Computed values

| crystal | symmetry | case | theory | remark | result | experiment |
|---|---|---|---|---|---|---|
| CsTh6Ga2Al5Ge2Si9 | P-6m2 | - | DFT (r2SCAN) | - | V/N 22.4 Å3/atom | - |
| scheelite ZrGeO4 | - | - | hybrid DFT (HSE06) | - | calculated Eg (direct) 5.93 eV | - |
| Be2SeS(1 1 0) | I-42d | - | r2SCAN+rVV10 | - | specific surface energy 0.78 J m-2 | - |
| AlZn16Y2(10-11) | R3m | - | DFT (r2SCAN) | - | specific surface energy 1.25 J m-2 | - |
| CuNiMnO4 | P4122 | - | r2SCAN+U | - | ΔHf -1.38 eV per atom | - |
| Zr3SnO | Cmcm | - | DFT (r2SCAN) | - | V/N 18.2 Å3/atom | - |
| AgCsTe | Pmma | - | r2SCAN+rVV10 | - | net spin moment 0.00 μB per atom | - |
| cubic V4GaSe8 | - | - | DFT (r2SCAN) | - | net spin moment 0.38 μB per atom | V4GaSe8 (rhombohedral lacunar spinel, R3m): saturation moment per atom = 0.06462 μB (single crystal, in a saturating field, SQUID magnetometry) |
| Nb2HgS4 | R-3m | - | r2SCAN+rVV10 | the magnetic order is undecided | site magnetic moment (max.) 0.30 Bohr magnetons; saturation magnetization 0.09 T; spin polarization ratio at the Fermi energy (absolute value) 52 %; energy change from FM to the most stable non-FM ordering 1 meV per magnetic atom | - |
| V6N7 | P-6m2 | - | DFT (r2SCAN) | the magnetic order is undecided | site magnetic moment (max.) 0.24 Bohr magnetons; saturation magnetization 0.09 T; spin polarization ratio at the Fermi energy (absolute value) 68 %; energy change from FM to the most stable non-FM ordering 0.0 meV per magnetic atom | - |
| BeSi4O9 | Cc | - | a search for surface states (r2SCAN) | - | calculated extent of unoccupied surface states into the band gap 0.07 eV; calculated extent of occupied surface states into the band gap 0.00 eV; calculated total in-gap energy width of surface states 0.07 eV | - |
| Ga6Hg3PdRh6 | P4/mmm | - | DFT (r2SCAN) | - | ΔHf -0.52 eV per atom | - |
| AuZr(1 1 0) | P4/nmm | - | DFT (r2SCAN) | - | specific surface energy 1.52 J m-2 | - |
| Ir2Ti4N3 | R-3m | - | DFT (r2SCAN) | - | mass density 9.86 g/cc; cohesive energy Ec 6.66 eV per atom; electronic DOS g(EF) 0.389 per eV per atom | - |
| TiMn2O6 | P4_2/mnm | - | DFT (r2SCAN) | - | site magnetic moment (max.) 2.41 Bohr magnetons; saturation magnetization 0.00 T; energy change from FM to the most stable non-FM ordering -34 meV per magnetic atom | - |
| Ho2LuRu2Si3 | Cmcm | - | DFT (r2SCAN) | - | modulus of rigidity (G) 73 GPa; elastic modulus 182 GPa | - |
| FeTbSi | P4/nmm | - | DFT (r2SCAN) | - | modulus of rigidity (G) 49 GPa; elastic modulus 125 GPa | - |
| CsCeZnSe2S | Cmcm | - | DFT (r2SCAN) | - | mass density 4.72 g/cc; decomposition energy ΔEd (compound minus competing phases) 3 meV/atom; cohesive energy Ec 4.05 eV per atom | - |
| W3GaSi5 | C2 | (20-1) surface | DFT (r2SCAN) | - | electron work function 4.47 eV | - |
| hulsite (Fe3O5B) | - | - | r2SCAN+U | - | bulk modulus 175 GPa | - |
| CoNi9 | P21 | - | DFT (r2SCAN) | - | net spin moment 0.84 μB per atom | Co0.1Ni0.9 (alloy, fcc, Fm-3m): saturation moment per atom = 0.712 μB (298 K) |
| NiCa2Si3 | Fddd | - | DFT (r2SCAN) | - | V/N 19.9 Å3/atom | - |
| Rh2Y4N | P4/mmm | - | DFT (r2SCAN) | - | mass density 6.81 g/cc; cohesive energy Ec 5.58 eV per atom; electronic DOS g(EF) 0.521 per eV per atom | - |
| WHfLi2O6 | R3 | - | r2SCAN+U | - | net spin moment 0.00 μB per atom | - |